Computed values

SrRh6As4 (P-6m2) by LDA -> calculated bandgap 0.00 eV
Li2CdSnS4 (C2) by HSE06 -> calculated bandgap 2.89 eV; vs expt.: Li2CdSnS4 (Pmn21): band gap 3.26 eV (powder, diffuse reflectance)
RbNbSe2 (Pnma) by DD-r²SCANH with spin-orbit coupling -> calculated bandgap 0.94 eV
gallium orthoniobate (C2/m) by HSE06 -> calculated bandgap 5.12 eV